First-principles data

According to HSE06, AgNbN2 (space group R-3m) has a theoretical lowest direct bandgap of 1.841 eV.
At the GW (G₀W₀@PBEsol) level, cesium silicofluoride (Cs2SiF6) (space group Fm-3m) (biaxial ε∥ = -1%, (111) plane) shows a theoretical lowest direct bandgap of 10.74 eV.
According to PBEsol, CaN6 (space group Fddd) (biaxial ε∥ = -3.6%, (100) plane) has a theoretical lowest direct bandgap of 3.198 eV.
According to GW (G₀W₀@HSE06), Cs2PbF6 (space group Fm-3m) has a theoretical lowest direct bandgap of 8.110 eV.
According to HSE06, AuAgS4 (space group P2/c) (+3% biaxial strain in the (001) plane) has a theoretical lowest direct bandgap of 1.643 eV, a strain energy of 6.354 meV atom⁻¹ and a mean in-plane normal stress in the tension-positive convention of 1.585 GPa.
At the HSE06 level, RbCuWO4 (space group I-4) (-1.5% biaxial strain in the (001) plane) shows a theoretical lowest direct bandgap of 3.587 eV, a strain energy of 1.507 meV atom⁻¹ and a mean in-plane normal stress in the tension-positive convention of -0.689 GPa.
At the HSE06 level, In8Al2AsPSb8 (space group C222) shows a theoretical lowest direct bandgap of 0.541 eV.
At the DSH level, C10Cl8 (space group P21/c) shows a theoretical lowest direct bandgap of 4.183 eV.
At the HSE06 level, BiInCl6 (space group R-3) shows a theoretical lowest direct bandgap of 3.867 eV, a Voigt–Reuss–Hill shear modulus of 14.18 GPa, a polycrystalline Young's modulus (Hill) of 34.39 GPa, a C11 of 34.29 GPa, a C12 of 4.34 GPa and a C13 of 16.48 GPa.
At the PBEsol level, β-platinic oxide (space group Pnnm) shows a theoretical lowest direct bandgap of 0.875 eV.
According to DD-r2SCANH, tetragonal SrTiO3 (space group I4/mcm) (at 3 GPa) has a theoretical lowest direct bandgap of 3.671 eV. As measured, SrTiO3 (I4/mcm) at ambient pressure has a band gap of 3.2 eV (single crystal, 4.2 K, spectroscopic ellipsometry).
At the sX-LDA level, B6As5Sb (space group Pm) (biaxial ε∥ = -1%, (100) plane) shows a theoretical lowest direct bandgap of 1.332 eV.
According to PBEsol, Cd3Hg2ZnTe6 (space group Cm) (biaxial ε∥ = -1.5%, (001) plane) (remark: doubtful: the gap is so narrow that the bands may be crossed or inverted) has a theoretical lowest direct bandgap of 0.143 eV.
According to sX-LDA, SeBr3 (space group Cm) has a theoretical lowest direct bandgap of 1.988 eV.
According to r2SCAN+rVV10, xenon(II) fluoride (XeF2) (space group I4/mmm) has a theoretical lowest direct bandgap of 3.537 eV.
At the LC-ωPBE level, C4H6N2Te4 (space group P-1) (pressurized to 1 GPa) shows a theoretical lowest direct bandgap of 5.429 eV.
According to AM05, Mg2AgF5 (space group Cmcm) has a theoretical lowest direct bandgap of 2.265 eV.
At the DSH level, MgSc2SiN4 (space group I-42m) shows a theoretical lowest direct bandgap of 4.637 eV.
At the SCAN level, beta-InSe (space group P63/mmc) (+2% uniaxial strain along [0001]) shows a theoretical lowest direct bandgap of 0.874 eV. In experiments on unstrained InSe (P63/mmc), the band gap is 1.28 eV.
According to WC, Ca4Sn2S3O5 (space group Pm) (+0.5% biaxial strain in the (001) plane) has a theoretical lowest direct bandgap of 0.702 eV.
According to r2SCAN, Hf2ZrSnO8 (space group P-42m) has a theoretical lowest direct bandgap of 4.588 eV.
At the HSE06+D3 level, Ga7AlTe3Se5 (space group P3m1) (pressurized to 8 GPa) shows a theoretical lowest direct bandgap of 1.623 eV.
At the HSE06+D3 level, AlGaTe2 (space group Cm) shows a theoretical lowest direct bandgap of 1.834 eV and a hole effective mass (harmonic mean over directions) of 0.330 m_0.
At the r2SCAN level, tristrontium dinitride (Sr3N2) (space group C2/m) (-1.5% strain applied along the [100] axis) shows a theoretical lowest direct bandgap of 1.325 eV.